First-principles data

1. CdI2-type tin(IV) selenide, biaxially strained by -0.5% in the (0001) plane: PBE+D3(BJ) strain-induced change in total energy 0.455 meV/atom, avg. in-plane stress (+ = tension) -0.569 GPa
2. tetragonal PTO: PBEsol mean atomic volume 12.6 Å3/atom; vs experiment: volume = 12.68 Å³/atom (298 K, diffraction)
3. Mg2LaSbO6 (space group R-3): PBEsol mh* (harmonic average over directions) 1.890 m0
4. Mg₃SnZr₂O₉ (space group Cmmm, No. 65), 12 GPa: optB88-vdW effective mass of electrons 0.36 m0
5. Mn₂InSb (space group P-6m2, No. 187): PBEsol mean atomic volume 18.0 Å3/atom
6. K2ZrO3 (space group Pnma), +6.75% shear strain between [001] and [010]: PBEsol effective mass of electrons 0.52 m0
7. ordered KTa₀.₅Nb₀.₅Se₃ (space group Pmm2, No. 25): MACE-MPA-0 (machine-learned potential) ΔEf -0.83 eV/atom
8. ordered Hf₀.₅Zr₀.₂₅Ti₀.₂₅O₂ (space group P-42m, No. 111): HSE06 computed direct band gap 5.240 eV
9. ordered In₀.₅Al₀.₅P₀.₅Sb₀.₅ (space group Pmm2, No. 25), uniaxially strained by -3% along [001]: PBEsol frequency of the lowest Γ-point optical mode (negative values denote imaginary frequencies) 60.33 cm^-1
10. niobium(V) oxide (space group I4/mmm, No. 139), 1.5 GPa: PBE (remark: doubtful) effective mass of electrons 0.38 m0; vs experiment: Nb2O5 (α): electron mass = 4 m_e (oxygen-deficient, n-type, Seebeck effect)
11. ordered AsSeBr₀.₂₅Cl₀.₂₅I₀.₅, 2D sheet, uniaxially strained by +2.25% along a shortest lattice vector: PBE (remark: doubtful: the k-points may have missed a band edge, or a crossing of bands) effective mass of electrons 0.24 m0
12. Ti₂CoCu (space group P2₁/m, No. 11): LDA mean atomic volume 13.0 Å3/atom
13. TiVO₄ (space group I-4m2, No. 119): PBEsol electronic DOS in a window of about ±0.2 eV centered on the Fermi energy 0.516 states/eV per atom, near-EF spin polarization 88.88 %, largest single-site spin moment (m_max) 0.896 Bohr magnetons
14. La₂ReO₅ (space group P4/n, No. 85): PBEsol Hill-averaged shear modulus GH 57.35 GPa, VRH-averaged elastic modulus E 150.3 GPa, second-order elastic constant C11 238.3 GPa, second-order elastic constant C12 114.6 GPa, second-order elastic constant C13 89.33 GPa
15. orthorhombic indium monosulfide: PET-MAD-S 1.6 (machine-learned potential) (remark: without LO-TO splitting) highest Γ-point phonon frequency 340 cm^-1; vs experiment: highest zone-centre phonon = 317.6 cm⁻¹ (single crystal, 300 K, Raman scattering)
16. Nb₆PtPd (space group P4/mmm, No. 123), biaxially strained by +1% in the (110) plane: PET-OMAD-S (machine-learned potential) mean atomic volume 16.9 Å3/atom
17. iron diantimonide (space group I4/mcm, No. 140): rVV10 (remark: not the ground state) electronic DOS in a window of about ±0.2 eV centered on the Fermi energy 0.831 states/eV per atom, near-EF spin polarization -41.51 %, largest single-site spin moment (m_max) 2.373 Bohr magnetons
18. Nb₂F (space group Fmmm, No. 69): PBEsol mean atomic volume 15.5 Å3/atom
19. LuVHg (space group I4mm, No. 107): r2SCAN (remark: not the ground state) electronic DOS in a window of about ±0.2 eV centered on the Fermi energy 0.383 states/eV per atom, mean carrier speed at the Fermi energy 3.185 10⁵ m/s, near-EF spin polarization -41.30 %, largest single-site spin moment (m_max) 2.806 Bohr magnetons
20. W2S3Se, sheet, -2% biaxial strain in its plane: HSE06 (remark: doubtful) ionisation energy 6.08 eV
21. ordered Ga₀.₇₅Al₀.₂₅P₀.₇₅As₀.₂₅ (space group Cm, No. 8), biaxially strained by +1.5% in the (010) plane: PBEsol computed VBM–CBM gap 1.23 eV
22. LuAP (space group R-3, No. 148), using the ScAlO₃ cell parameters: WC computed VBM–CBM gap 4.85 eV
23. AlB3N4 (space group Imm2), at 8 GPa: PET-OMat-S+D3(BJ) (machine-learned potential) mean atomic volume 8.9 Å3/atom
24. TiBiRu₂O₆ (space group R3, No. 146), biaxially strained by +1% in the (11-20) plane: PBEsol magnetization M 0.10 μB per atom